Simulation summary

r2SCAN run on tetragonal Ti₂CoAl₅ (P4/mmm), at 4.5 GPa (remark: doubtful) finished: cell volume per atom = 14.2 Å³/atom
r2SCAN run on tetragonal Al₄GaN₅ (I4̄) finished: cell volume per atom = 10.6 Å³/atom
PET-OMAD-S (machine-learned potential) run on triclinic Zn₅HgS₆ (P1) finished: cell volume per atom = 18.1 Å³/atom
PET-OMat-S (machine-learned potential) run on orthorhombic Nb₆Pd₃Au (Amm2) finished: cell volume per atom = 17.3 Å³/atom
MACE-MPA-0 (machine-learned potential) run on orthorhombic PdNi₂B (Cmcm), -0.5% biaxial strain in the (001) plane finished: cell volume per atom = 10.6 Å³/atom
OFR2 run on monoclinic Ti₂Al₂C₃ (C2/m) finished: cell volume per atom = 11.3 Å³/atom
PBEsol run on trigonal Co₂NiCu₃ (P3m1) finished: cell volume per atom = 10.9 Å³/atom
r2SCAN+D3(BJ) run on triclinic C₄H₅BrN₂O (P1̄), at 2 GPa finished: cell volume per atom = 9.6 Å³/atom [measured: C4H5BrN2O (P-1) at ambient pressure: volume 11.53 Å³/atom (293 K, diffraction)]
SCAN+rVV10 run on tetragonal AgIn₈ (I4/mmm), at 2 GPa finished: cell volume per atom = 23.3 Å³/atom
PET-OMAD-S (machine-learned potential) run on monoclinic Y₂ZnSnN₄ (Pm) finished: cell volume per atom = 15.6 Å³/atom
PBEsol run on rhombohedral PtNi₂In₄ (R3̄m) finished: cell volume per atom = 18.9 Å³/atom
PBEsol run on orthorhombic YScGaN₃ (Imm2), at 7.5 GPa finished: cell volume per atom = 11.4 Å³/atom
PET-OMat-S (machine-learned potential) run on cubic TiMo (Fd3̄m) finished: cell volume per atom = 16.0 Å³/atom
PBEsol run on rhombohedral La₂Co₃Ga (R3̄m) finished: cell volume per atom = 16.5 Å³/atom
r2SCAN+D3(BJ) run on triclinic C₂₃H₁₁F₅Te₂S₂ (P1̄) finished: cell volume per atom = 12.3 Å³/atom
MACE-MPA-0 (machine-learned potential) run on InGa2AlP4 (I-4) finished: cell volume per atom = 22.3 Å³/atom